DFT results

cubic NbCoCu4 (No. 216) (+3% biaxial strain in the (001) plane) was studied in DFT-HSE06, where its theoretical bandgap equals 0.00 eV. Within DFT-r2SCAN, tetragonal ordered ZnSe0.5S0.5 (No. 115) is found to have a harmonic average of the effective mass of holes over crystal directions of 0.363 m0. monoclinic CI3F3Si (No. 12) was studied in HSEsol, where its theoretical direct band gap equals 3.600 eV. Within rVV10, monoclinic C26H8F4N4S2 (No. 14) (at 0.5 GPa) (remark: doubtful: the gap is so narrow that the bands may be inverted) is found to have a harmonic average of the effective mass of holes over crystal directions of 3.376 m0. tetragonal In2SnS (No. 122) (+4.5% biaxial strain in the (001) plane, other dimensions held) was studied in GAM, where its strain energy equals 23.82 meV atom⁻¹ and its average in-plane stress (tensile positive) equals 2.243 GPa. orthorhombic In4GaB2P7 (No. 44) was studied in DFT-PBEsol (remark: doubtful: the gap is so narrow that the bands may be crossed or inverted), where its theoretical bandgap equals 0.09 eV. orthorhombic Cu2ZnSiSe4 (copper zinc silicon selenide) (No. 31) (+2% biaxial strain in the (010) plane) was studied in SevenNet-0 (machine-learned potential), where its atomic volume equals 22.3 Å3/atom. In the lab, ZnTe (F-43m) shows a hole mass of 0.65 m_e (298 K). rhombohedral ZnTe (zinc telluride) (No. 160) was studied in MS2, where its harmonic average of the effective mass of holes over crystal directions equals 0.254 m0. trigonal ordered Mg0.5Hg0.5S0.875Se0.125 (No. 156) was studied in DFT-r2SCAN, where its theoretical direct band gap equals 0.883 eV. Within DFT-r2SCAN, orthorhombic HfZr2GeO8 (No. 65) is found to have a formation energy of -3.25 eV atom⁻¹. Within DFT-HSE06, BaAl2TiO6 (R3) (R3 order with 67% unlike pairs) is found to have a theoretical bandgap of 5.15 eV. Within HSEsol, tetragonal Mn2IrRu2PtAl2 (No. 115) is found to have an atomic volume of 13.4 Å3/atom. When unstrained Co2MnGa (L21 full Heusler (Cu2MnAl type), Fm-3m) is measured, the saturation moment per atom is 1.012 μB (magnetometry). Within WC, Heusler Co2MnGa (No. 225) (+1.2% biaxial strain in the (001) plane) is found to have a magnetic moment of 1.02 Bohr magnetons per atom. Within PET-OMat-S (machine-learned potential), orthorhombic HfRuSi (No. 62) is found to have a frequency of the lowest Γ-point optical mode (negative values denote imaginary frequencies) of 94.83 cm⁻¹. Within DFT-r2SCAN, Sc2ZrTiCo4 (P4/mmm) (remark: doubtful) is found to have a cell parameter a of 4.406 Å, a cell parameter along the c axis of 6.253 Å, a mass density of 6.359 g/cm³, an avg. NN distance rNN of 2.684 Å, a min. Ti–1NN distance of 2.666 Å and a largest Ti–ligand distance in the first coordination shell of 2.666 Å. cubic NaCaTlSn (No. 216) was studied in DFT-r2SCAN, where its cell parameter a equals 7.623 Å, its mass density equals 5.791 g/cm³ and its avg. NN distance rNN equals 3.301 Å.